DFT results

## marcasite-type iron diphosphide(010) (Pnnm), 14.0 Å film
LAK results
remark: doubtful
theoretical energy band gap: 0.4 eV
expt.: bulk FeP2 (Pnnm): band gap = 0.37 eV

## Ag3In2BiO6 (C2/m)
r2SCAN+rVV10 results
theoretical energy band gap: 2.1 eV